HSE06+D3 run on ilmenite iron(II) titanate (space group No. 148) (remark: D3 may have made this false) finished: spin moment of iron = 3.42 μB; vs expt.: ordered moment 4 μB (ilmenite, for Fe)
LAK run on orthorhombic YFeO3 (space group Pnma) finished: spin moment of iron = 3.91 μB
optB86b-vdW run on szomolnokite (FeSO4·H2O) finished: spin moment of iron = 3.33 μB
LAK run on wüstite (iron(II) oxide) finished: spin moment of iron = 3.55 μB; vs expt.: ordered moment 4.03 μB (for Fe, for the composition Fe₀.₉₉O, at 8 K, by neutron diffraction, on a powder)
vdW-DF3-opt2 run on Fe2P (space group P-62m) finished: spin moment of iron = 1.77 μB; vs expt.: ordered moment 2.2 μB (for Fe, the largest, at the site with five P neighbours, by neutron diffraction)
rev-vdW-DF2 run on Fe2MnGa (space group Fm-3m) finished: spin moment of iron = 0.02 μB, spin moment of manganese = 2.26 μB
r²SCAN run on CuAl2-type diiron boride finished: spin moment of iron = 2.45 μB; vs expt.: ordered moment 1.9 μB (tetragonal CuAl2-type, for Fe)
HSE06 run on epsilon-iron monosilicide finished: spin moment of iron = 2.05 μB
MS2 run on Fe2As (diiron arsenide) (space group No. 129) finished: spin moment of iron = 2.44 μB; vs expt.: ordered moment 1.28 μB (Cu2Sb type, for Fe, site M(I))
PBEsol run on spinel ZnFe2O4 (space group Fd-3m) finished: spin moment of iron = 0.89 μB, spin moment of oxygen = 0.01 μB; vs expt.: ordered moment 4 μB (for Fe, 4.2 K)
revTPSS run on spinel cadmium ferrite finished: spin moment of iron = 3.74 μB
rVV10 run on FeV2O4 (space group Fd-3m) finished: spin moment of iron = 3.08 μB, spin moment of vanadium = 1.47 μB; vs expt.: ordered moment 0.85 μB (spinel, for V)
r2SCAN+D4 run on Pb4FeSb6S14 (space group P21/c) finished: spin moment of iron = 3.35 μB
optB88-vdW run on cementite (iron carbide) (space group No. 62) finished: spin moment of iron = 1.83 μB
B3LYP run on roaldite (tetrairon nitride) finished: spin moment of iron = 3.15 μB; vs expt.: ordered moment 3 μB (for Fe, corner site)
HSEsol run on siderite (iron carbonate) (space group No. 167) finished: spin moment of iron = 3.47 μB; vs expt.: ordered moment 5 μB (calcite type, for Fe, neutron diffraction)